Calculated properties

Crystal & Symmetry & Case & experiment & Method & Remark & Result \\
\hline
strontium stannate & Imma & - & - & PBEsol+D3(BJ) & - & formation energy -2.49 eV per atom \\
lanthanum lutetium oxide & P3m1 & uniaxially strained by -1% along [0001] & - & DFT-PBEsol & - & energy relative to the unstrained cell 0.599 meV/atom; uniaxial stress, positive in tension -1.124 GPa \\
cuprous chromite & C2/m & (001) biaxial strain, ε = +1% & unstrained CuCrO2 (R-3m): volume 10.91 Å³/atom (diffraction) & DFT-PBEsol & - & volume 10.6 Å³ per atom \\
Zn$_{2}$MgO$_{3}$ & P6$_{3}$mc & uniaxially strained by +0.8% along [1$\bar{1}$00] & - & DFT-PBEsol & - & volume 11.9 Å³ per atom \\
CsGeI$_{2}$Br & P4/mmm & - & - & SCAN & - & volume 39.3 Å³ per atom \\
Pt$_{2}$HfCo$_{2}$ & I4/mmm & - & - & MACE-MPA-0 (machine-learned potential) & without LO-TO splitting & highest zone-center phonon 182 cm⁻¹ \\
ordered GeSe$_{0.25}$S$_{0.75}$ & Pm & - & - & DFT-PBEsol & - & electron effective mass 0.25 electron masses \\
Al$_{2}$In$_{4}$P$_{5}$Sb & Cm & - & - & r2SCAN0 & - & calculated band gap 1.75 eV \\
AgZnPt$_{2}$ & P4/mmm & (001) biaxial strain, ε = -2% & - & DFT-PBEsol & - & mean in-plane stress, positive in tension -4.182 GPa \\
YAlO3 & R-3c & +1.5% biaxial strain in the (0001) plane & - & DFT-PBEsol & doubtful & lowest optical phonon at the zone centre (negative if imaginary) 49.75 cm⁻¹ \\
BiPb$_{2}$PO$_{6}$ & P4/mmm & - & - & DFT-PBEsol & - & volume 14.0 Å³ per atom \\
hafnium nitride & P6$_{3}$/mmc & at 5 GPa, starting from the P63/mmc structure & HfN (Fm-3m) at ambient pressure: volume 11.53 Å³/atom (diffraction) & PET-MAD-S 1.6 (machine-learned potential) & - & volume 11.3 Å³ per atom \\
CdZnTe2 & P3m1 & at 1.5 GPa & - & Stillinger-Weber (force field) & - & volume 30.1 Å³ per atom \\
ordered Zr$_{0.5}$Ti$_{0.5}$NI & Pmm2 & uniaxially strained by -2.4% along [100] & - & PBE+D3(BJ) & - & volume 21.8 Å³ per atom \\
TaWMoRu & F-43m & +1% biaxial strain in the (001) plane & - & AM05 & - & density of states within about 0.2 eV of the Fermi level 0.763 states/eV per atom; mean Fermi velocity 3.919 10⁵ m/s; energy relative to the unstrained cell 4.658 meV/atom; mean in-plane stress, positive in tension 4.978 GPa \\
wurtzite CdS & P63mc & - & band gap 2.4 eV (295 K) & AM05 & - & calculated smallest direct gap 1.188 eV \\
BiNbLi$_{2}$O$_{6}$ & R3 & +4.5% biaxial strain in (0001), no Poisson relaxation & - & DFT-PBEsol & - & energy relative to the unstrained cell 32.68 meV/atom; mean in-plane stress, positive in tension 9.601 GPa \\
Hf2N & P42/mnm & +1% biaxial strain in the (001) plane & - & DFT-PBE & - & calculated band gap 0.00 eV \\
Cu$_{7}$Ag$_{2}$NiIn$_{2}$ & Pmm2 & - & - & MACE-MPA-0 (machine-learned potential) & without LO-TO splitting & highest zone-center phonon 202 cm⁻¹ \\
Co$_{4}$MoNb & F$\bar{4}$3m & - & - & DFT-PBE & - & density of states within about 0.2 eV of the Fermi level 1.796 states/eV per atom \\
CsCl-type CdSc & - & - & - & DFT (r2SCAN) & doubtful & density of states within about 0.4 eV of the Fermi level 0.823 states/eV per atom \\
bismuth chloride & - & 2D form, same cell size and shape as YCl$_{3}$ & - & DFT (LDA) & - & electron affinity 4.44 eV \\
TiPtSTe3 & - & sheet, -1.5% biaxial strain in its plane & - & r2SCAN+rVV10 & - & density of states within about 0.2 eV of the Fermi level 0.243 states/eV per atom \\
WPBr & P$\bar{6}$m2 & - & - & DFT (r2SCAN) & - & density of states within about 0.2 eV of the Fermi level 0.838 states/eV per atom \\
Ta2O5 & Cm & +1.5% shear strain between [010] and [001] & unstrained Ta2O5 (phase not stated): band gap 4.0 eV & HSE06@PBE & - & calculated band gap 4.99 eV \\
ordered Ga$_{0.5}$Al$_{0.5}$P & Pmc2$_{1}$ & under +2.25% shear between [010] and [001] & - & DFT-PBE & - & mean distance to the nearest neighbour 2.377 Å; shortest distance from Ga to its first shell of neighbours 2.377 Å; longest distance from Ga to its first shell of neighbours 2.394 Å \\
MoTiN$_{2}$ & P$\bar{6}$ & uniaxially strained by -0.5% along [1$\bar{1}$00] & - & rev-vdW-DF2 & - & density of states within about 0.4 eV of the Fermi level 0.182 states/eV per atom \\
CuRb$_{2}$AsCl$_{6}$ & P$\bar{3}$m1 & - & - & DFT-PBEsol & - & electron effective mass 0.57 electron masses \\
Ni$_{6}$CoMn & C2/m & +1% biaxial strain in (001), no Poisson relaxation & - & DFT-PBEsol & - & density of states within about 0.2 eV of the Fermi level 1.329 states/eV per atom; spin polarisation near the Fermi level -65.81 %; largest spin moment on one atom 3.171 μB \\
α-quartz silica & - & uniaxially strained by +3% along [1$\bar{1}$00] & unstrained SiO2 (P3121): volume 12.58 Å³/atom (diffraction) & DFT-PBE & - & volume 13.7 Å³ per atom \\
VTa$_{4}$N$_{5}$ & P$\bar{6}$m2 & +1.6% biaxial strain in (0001), no Poisson relaxation & - & DFT-PBE & - & calculated band gap 0.00 eV \\
Mn$_{2}$BaO$_{3}$ & Cmmm & - & - & DFT-PBE & - & magnetic moment 1.24 μB per atom \\